Calculated properties

We ran GGA-PBE on ordered Ba$_{0.5}$Ca$_{0.5}$ZrO$_{3}$ (space group Cmmm, #65) and found that its volume per atom is 14.6 Å³ per atom.
We ran PET-MAD-S 1.6 (machine-learned potential) on Na5LiF6 (space group C2/m) and found that its volume per atom is 11.5 Å³ per atom.
When zinc-blende ZnS (space group F-43m) (+1.5% biaxial strain in the (001) plane) is calculated with Stillinger-Weber (force field), the volume per atom is 20.0 Å³ per atom. In the lab, unstrained ZnS (F-43m) shows a volume of 19.84 Å³/atom (diffraction).
When AsB (space group P6$_{3}$/mmc, #194) is calculated with LDA, the volume per atom is 17.6 Å³ per atom. Measurements on AsB (F-43m) find a volume of 13.63 Å³/atom (diffraction).
When C$_{2}$NbTi (space group P4/mmm, #123) (1.5 GPa) is calculated with GGA-PBE, the volume per atom is 10.7 Å³ per atom.
We ran GGA-PBE on AgO$_{3}$Ta (space group Cmcm, #63) and found that its volume per atom is 17.8 Å³ per atom. Experimentally, AgO3Ta (R3c) has a volume of 12.10 Å³/atom (diffraction).
We ran optB88-vdW on SSeZr (space group P3m1, #156) ([11-20] axis strained uniaxially by -2.4%) and found that its volume per atom is 23.9 Å³ per atom.
When O$_{6}$SnTi$_{2}$ (space group C222, #21) is calculated with GGA-PBE, the volume per atom is 21.3 Å³ per atom.
We ran rev-vdW-DF2 on ordered SnS$_{0.875}$Se$_{0.125}$ (space group Fmm2, #42) and found that its volume per atom is 24.5 Å³ per atom.
We ran PET-OMat-S (machine-learned potential) on GaN$_{4}$Y$_{3}$ (space group P3m1, #156) (8 GPa) (remark: doubtful) and found that its volume per atom is 15.2 Å³ per atom.
We ran r²SCAN on cubic perovskite BaO$_{3}$Ti and found that its volume per atom is 12.9 Å³ per atom. As measured, it has a volume of 12.87 Å³/atom (diffraction).
When BCRu (space group P-6m2, #187) is calculated with GGA-PBE, the volume per atom is 9.0 Å³ per atom.